Computed values

PBE+D3(BJ) predicts that Sb2Te (space group P4/nmm) has a mass density of 7.383 g/cm³, an avg. NN distance rNN of 3.066 Å, an a-axis lattice constant of 3.722 Å and an average Te-site bond length (4 nearest neighbors) of 3.064 Å.
DFT-PBE gives Cd2S3Zn (space group I-4m2, tetragonal) (under biaxial strain of +1.5% in the (001) plane) an a-axis lattice constant of 4.113 Å, a lattice constant c of 17.08 Å, a mass density of 4.441 g/cm³, an avg. NN distance rNN of 2.477 Å, a shortest bond length from Cd to its first coordination sphere of 2.553 Å and a longest Cd–X distance (X = first-shell neighbor) of 2.556 Å.
DFT (LDA) gives CuO4Sn2Zn (space group Imm2, orthorhombic) (P = 3 GPa) a N(E) within ~0.2 eV of EF of 0.380 states/eV per atom and a maximum site-projected spin moment of 0.000 μB.
As measured, unstrained BiTeCl (polar hexagonal layered, P63mc) has a band gap of 0.7 eV (optical spectroscopy). HSE06@PBE predicts that bismuth tellurochloride (BiTeCl) (space group P6_3mc, hexagonal) (under biaxial strain of +2% in the (0001) plane) has a theoretical band-gap energy of 1.50 eV.
DFT-PBEsol predicts that Ge5Sn (space group P2/m) (+2.4% biaxial strain in the (001) plane) has an a-axis lattice constant of 7.323 Å, a b lattice parameter of 4.222 Å, a lattice constant c of 9.977 Å, a mass density of 5.188 g/cm³, an avg. NN distance rNN of 2.517 Å and a shortest bond length from Ge to its first coordination sphere of 2.466 Å.
MACE-MPA-0 (machine-learned potential) gives B4CoFe3 (space group Pm, monoclinic) (under biaxial strain of -3.6% in the (010) plane) an atomic volume of 7.5 Å³ per atom.
DFT-PBE predicts that AlInPSb (space group R3m, rhombohedral) (ε_[11-20] = -1%, uniaxial) has a mean lateral strain ε_lat of 0.257 %.
DFT-PBEsol gives Ni8SiGe7 (space group Pm) a shortest bond length from Ni to its first coordination sphere of 2.266 Å and a longest Ni–X distance (X = first-shell neighbor) of 2.846 Å.